Zr2Al4C5 in R-3m by DFT (r2SCAN) -> bulk modulus 193 GPa
orthorhombic YCuO3 in Pbcm by r2SCAN+U -> bulk modulus 145 GPa
tetragonal DyRu2Si2 in I4/mmm by DFT (r2SCAN) -> bulk modulus 163 GPa
orthorhombic PbHfO4 in P21212 by DFT (r2SCAN) -> bulk modulus 139 GPa
Zr4Ta5Os2Al in Amm2 by DFT (r2SCAN) -> bulk modulus 178 GPa
rhombohedral BiMgZnInO6 in R3 by DFT (r2SCAN) -> bulk modulus 149 GPa
rhombohedral Th3GeO4 in R-3m by DFT (r2SCAN) -> bulk modulus 152 GPa
rhombohedral Cu2Mg11S12 in R-3m by DFT (r2SCAN) -> bulk modulus 82 GPa
orthorhombic Ti3Ta5C4 in Pmc21 by DFT (r2SCAN) -> bulk modulus 234 GPa
orthorhombic TiV11B8C4 in Cmmm by DFT (r2SCAN) -> bulk modulus 283 GPa
Be3Ga8GeSi2B2As16 in P-4 by DFT (r2SCAN) -> bulk modulus 82 GPa
tetragonal NaCdZnAlS4 in I-4 by DFT (r2SCAN) -> bulk modulus 57 GPa
hexagonal La2O3 in P-3m1 by DFT (r2SCAN) -> bulk modulus 122 GPa [lab value: bulk modulus 113 GPa (A-type hexagonal)]
tetragonal ordered Hf1.5Zr1.5Os in P4/mmm by DFT (r2SCAN) -> bulk modulus 135 GPa
orthorhombic Nb2SiS in Pmm2 by DFT (r2SCAN) -> bulk modulus 173 GPa
tetragonal NaCuTa2O6 in P42/nmc by DFT (r2SCAN) -> bulk modulus 187 GPa
Th4Cr2Co2Si6CSe2 in I4/mmm by DFT (r2SCAN) -> bulk modulus 122 GPa
tetragonal Ti2Be in I4/mcm by DFT (r2SCAN) -> bulk modulus 120 GPa
normal spinel magnesium aluminate by DFT (r2SCAN) -> bulk modulus 201 GPa [lab value: bulk modulus 197.9 GPa (cubic)]
cubic TaB (tantalum monoboride) in Fm-3m by DFT (r2SCAN) -> bulk modulus 264 GPa [lab value: TaB (Cmcm): bulk modulus 302 GPa (compression measurement)]
hexagonal Sc2AlO in P63/mmc by DFT (r2SCAN) -> bulk modulus 115 GPa
monoclinic TlCuTiTe3 in P21/m by DFT (r2SCAN) -> bulk modulus 32 GPa
Hf4Mo2GaC5 in P63/mmc by DFT (r2SCAN) -> bulk modulus 233 GPa
hexagonal Mn2Fe3Ge in P63/mmc by DFT (r2SCAN) -> bulk modulus 123 GPa
hexagonal Y2HTe in P63mc by r2SCAN+rVV10 -> bulk modulus 63 GPa
tetragonal ordered Hf0.5Ti0.5FeSb in P-4m2 by DFT (r2SCAN) -> bulk modulus 113 GPa
FeB-type YPt in Pnma by DFT (r2SCAN) -> bulk modulus 111 GPa
tetragonal Cd3GeO5 in P4/nmm by DFT (r2SCAN) -> bulk modulus 130 GPa
tetragonal TlInCl2 in P4/mmm by r2SCAN+rVV10 -> bulk modulus 31 GPa
cubic Zr6Hg2O in Fm-3m by DFT (r2SCAN) -> bulk modulus 124 GPa
B2 ScAl in Pm-3m by DFT (r2SCAN) -> bulk modulus 82 GPa
hexagonal Ta5Ga3N in P63/mcm by DFT (r2SCAN) -> bulk modulus 216 GPa